First-principles data

Compound  Symmetry  System  Theory  Remark  Result  measured
Au6Ag15Zn10Ni2  C2/m  middle pair  vdW-DF2  doubtful: it includes the strain energy of another functional's geometry  pair interaction energy (negative = attractive) 0.079 eV  -
orthorhombic V3Rh5  Amm2  neutral Rh vacancy (site 2 of 3), 32-atom supercell, Rh-rich conditions  r²SCAN+D3(BJ)-ATM  doubtful: the cells may be in different spin or electronic states, so their differences needn't come from the stated change  formation enthalpy 2.26 eV  -
rhombohedral Pt3PdS8  R-3m  -  PET-MAD-S 1.6+D3(BJ) (machine-learned potential)  without LO-TO splitting  highest-frequency Γ mode without LO–TO splitting 353 cm-1  -
ReFeP  -  (010) film, about 8 Å thick, with Co for the outermost Fe  DFT-PBEsol  -  calculated band gap Eg 0.00 eV  -
Hf3PTe3  P21/m  (010) surface, 7.6 Å film  r²SCAN+SOC  doubtful  density of states N(E) averaged over approximately EF ± 0.2 eV 0.434 states/eV per atom  -
tetragonal RbKCd2As2  P4mm  -  DFT-HSE06  -  calculated largest Eg near the Fermi energy 0.785 eV; calculated electronic gap between occupied and empty levels 0.785 eV  -
RuNi4Si10  R-3m  -  DFT-r2SCAN  -  ΔEf -0.35 eV per atom  -
trigonal Ag4CuIn3  P3m1  -  HSE12s  -  calculated band gap Eg 0.00 eV  -
orthorhombic Ga5Al2As3Sb4  Imm2  -  DFT-r2SCAN  -  length of lattice vector a 4.212 Å; b-axis lattice constant 29.53 Å; lattice constant c 5.918 Å  -
trigonal Cs2SrMnBr6  P-3m1  (10-10) facet, 6.7 Å thick  DFT-r2SCAN  -  surface energy per unit area 0.09 J/m2  -
BaZn2InSn  -  (100)-cut slab, thickness t ≈ 9 Å (ordered-cell indices), Tl substitution at the outermost In sites  SOGGA  doubtful  density of states N(E) averaged over approximately EF ± 0.2 eV 0.444 states/eV per atom  -
monoclinic GeBi2Te4  C2/m  -  mTASK  -  calculated band gap Eg 1.10 eV  GeBi2Te4 (alloy, R-3m): band gap = 0.18 eV (10 K, photon-energy-dependent ARPES)
Fe2NiTe2  -  Ga substituting for Fe in a sheet, 1 in 8  DFT (LDA)  doubtful  vacuum work function 4.17 eV  -
MgCu2  P63/mmc  -  DFT-PBEsol  -  density of states N(E) averaged over approximately EF ± 0.4 eV 0.373 states/eV per atom  -
orthorhombic TaPtTe5  Cmcm  neutral Te on the Pt site, 42-atom cell, μi = μi(pure element)  HSE06+D3(BJ)  doubtful: it includes the strain energy of another functional's geometry  formation enthalpy 2.09 eV  -
monoclinic ordered In0.6Ga0.4N  Cm  neutral In vacancy (site 3 of 3), 30-site supercell  HSE12s  -  calculated largest Eg near the Fermi energy 0.248 eV; calculated electronic gap between occupied and empty levels 0.248 eV; net magnetic moment of the simulation cell (spin only) 3 Bohr magnetons; largest local spin magnetic moment μ_spin 0.579 Bohr magnetons  -
monoclinic TaSn2Se6  C2/m  -  rVV10  -  compression modulus 33 GPa  -
hexagonal Nb5Si4  P63/mcm  neutral interstitial B atom, 36-atom supercell, Nb-rich conditions  r²SCAN+SOC  doubtful: it includes the strain energy of another functional's geometry  formation enthalpy 2.06 eV  -
YWN3  R3c  neutral Y-on-W antisite, 40-atom cell, from the pure elements  mBEEF  doubtful: it includes the strain energy of another functional's geometry  formation enthalpy 2.78 eV  -
BaSr4Ca8  C2/m  -  MACE-MPA-0 (machine-learned potential)  -  lowest zone-center optical phonon frequency (negative if imaginary) 27.56 cm-1  -
Pd3Sn2S2  I213  -  r²SCAN+SOC  -  density of states N(E) averaged over approximately EF ± 0.4 eV 0.329 states/eV per atom  -
rhombohedral Y4RuIr2  R-3m  -  HSEsol  -  calculated band gap Eg 0.00 eV  -
ZrTiSn  -  (001)-cut slab, roughly 8 angstroms thick, using the ordered phase's crystallographic axes  MS-B86bl  -  density of states N(E) averaged over approximately EF ± 0.2 eV 0.987 states/eV per atom; spin polarisation in the vicinity of the Fermi level 5.43 %; largest local spin magnetic moment μ_spin 0.652 Bohr magnetons  -
β1-Ni3Si  -  Bi replacing Si, 1 in every 8 substituted  optB86b-vdW  -  density of states N(E) averaged over approximately EF ± 0.4 eV 0.617 states/eV per atom  -
monoclinic NiAg2Ir4  Cm  -  DFT-r2SCAN  -  density of states N(E) averaged over approximately EF ± 0.4 eV 1.100 states/eV per atom  -
orthorhombic ordered In0.8Ga0.2N  Imm2  (100) facet, 6.9 Å thick  DFT-PBEsol  -  conduction band minimum below the vacuum level 4.66 eV  -
monoclinic MgGaVS3Se  Cm  -  DFT-HSE06  -  strong-absorption onset (α = 10 μm⁻¹) 2.618 eV; reflectance at 589 nm 19.14 %; index of refraction n for 589 nm light 2.555; absorption index k at 589 nm 0.006; index of refraction n for 193 nm light 2.256; absorption index k at 193 nm 1.354  -
MoBiF6  R-3  -  PBEsol+SOC  -  largest local spin magnetic moment μ_spin 2.495 Bohr magnetons; maximum absolute m_orb over all atomic sites 0.112 Bohr magnetons  -
monoclinic InSbTe4  C2/m  (010) facet, 8.6 Å thick  DFT-PBEsol  -  density of states N(E) averaged over approximately EF ± 0.2 eV 0.520 states/eV per atom  -
tetragonal BaIn2Te4  P4/nbm  (101) facet, 5.4 Å thick  DFT-HSE06  -  conduction band minimum below the vacuum level 3.26 eV  -
orthorhombic LaZnAl  Imm2  -  r²SCAN+D4  -  density of states N(E) averaged over approximately EF ± 0.2 eV 0.439 states/eV per atom  -
triclinic In6AsSb5  P1  -  DFT-HSE06  -  calculated electronic gap between occupied and empty levels 0.057 eV  -